Calculated properties

A neutral missing Fe atom (Va(Fe)) in Li₂Fe₃VO₈ (P6₃mc) (28-atom cell, chemical potentials of the pure elements) was studied in DFT-PBEsol, where its defect formation energy equals 1.84 eV. A neutral Ti vacancy in ε-Ti2N (P42/mnm) (24-atom cell, N-rich) was studied in DFT-PBE, where its defect formation energy equals 1.67 eV. Within DFT (LDA), the RuS₂ (100) surface (Pnnm) (film thickness 11.3 Å) (remark: doubtful: it includes the strain energy of another functional's geometry) is found to have a surface energy of 2.19 J/m². Cl substituting for Se (site 4 of 5) in Mo4S2Se5Te (P3m1) (6.67% Cl) was studied in PBE+D3(BJ), where its lattice constant a equals 3.265 Å, its lattice constant c equals 25.26 Å, its mean distance from the doped site to its 3 nearest neighbours equals 2.502 Å and its change in volume per atom equals -0.403 %. A P-on-C substitution (PC) (next to 6 Zr) in Hf₃Zr₂C₅ (R3̄m) (with 20% phosphorus) was studied in DFT-PBE, where its density of states within about 0.4 eV of the Fermi level equals 0.176 states/eV per atom. MgZn₂O₃ (P3m1) was studied in DFT-PBE, where its theoretical widest gap near the Fermi level equals 1.261 eV and its theoretical gap between filled and empty levels equals 1.261 eV. Measurements on MgZn2O3 (alloy, P63mc) find a band gap of 3.99 eV (film, optical transmission). The (010) surface of Co4HfZrSi4 (C2/m) (5.5 Å film) was studied in DFT-r2SCAN, where its density of states within about 0.2 eV of the Fermi level equals 0.926 states/eV per atom. Within DFT-PBEsol, the zinc blende SiGe (110) surface (3.9 Å layer with hydrogen surface passivation) is found to have an ionization potential of 4.97 eV. Within DFT-PBEsol, a Se-on-S substitution (SeS) (8-fold site) in RbCu₄S₃ (P4/mmm) (1 out of 12) is found to have a substitution energy of 0.21 eV. Na₅MgAg₂O₄ (P1) (middle dopant pair) was studied in DFT-PBEsol, where its shortest distance between the two Mg atoms equals 3.573 Å. Within DFT-PBEsol, a neutral As vacancy in Al4P3As (Cm) (32-atom cell) is found to have a mean outward shift of the defect site's first shell of neighbours of -0.258 Å and a largest shift of a host atom of 0.450 Å. Within DFT-r2SCAN, a neutral W vacancy (site 1 of 2) in WRuN2 (P3m1) (32-atom cell) is found to have a density of states within about 0.4 eV of the Fermi level of 0.529 states/eV per atom. Within DFT-r2SCAN, a neutral missing Sn atom (VSn) (site 1 of 2) in LiSbSn₂O₆ (R3) (supercell of 30 atoms) (remark: doubtful) is found to have a net spin moment of the cell of 0.125 μB and a largest spin moment on one atom of 0.037 μB. Within AM05, SnSiGe2 (P3m1) is found to have a density of states within about 0.4 eV of the Fermi level of 0.113 states/eV per atom. Within DFT (LDA), the Ga₂Al₂PAs₃ (112̄0) surface (R3m) (film thickness 9.8 Å) is found to have a surface energy of 0.89 J/m². NaYS₂ (R3̄m) was studied in PBE0@PBE, where its theoretical smallest direct gap equals 5.000 eV. Within DFT-PBE, the TaNbP₂ (100) surface (Imm2) (film thickness 10.0 Å) is found to have a work function of 4.03 eV. TiVSi4 (Amm2) was studied in DFT-PBEsol, where its energy of formation equals -0.52 eV per atom. Within DFT-PBE, a two-dimensional structure of Mo₂SSe₃ (P2/m) (3 layers thick) (remark: doubtful) is found to have an ionization potential of 4.74 eV. Within HSEsol, the Sn₂SSe (112̄0) surface (R3̄m) (film thickness 8.4 Å) is found to have an electron affinity of 3.65 eV. Within DFT (LDA), a sheet of PbSn3O4 (Amm2) (2 layers) (remark: doubtful) is found to have an electron affinity of 3.17 eV. Within DFT (LDA), CsI (Fm3̄m) is found to have a volume of 51.8 Å³ per atom. Experiment gives CsI (Pm-3m) a volume of 47.62 Å³/atom (diffraction). L11 CoPt (R3̄m) was studied in CHGNet 0.3.0 (machine-learned potential), where its volume equals 13.6 Å³ per atom. In experiments on CoPt (P4/mmm), the volume is 13.34 Å³/atom (diffraction). the CdAs (010) surface (Pbca) (film thickness 7.8 Å) was studied in PBE+D3, where its electron affinity equals 3.75 eV.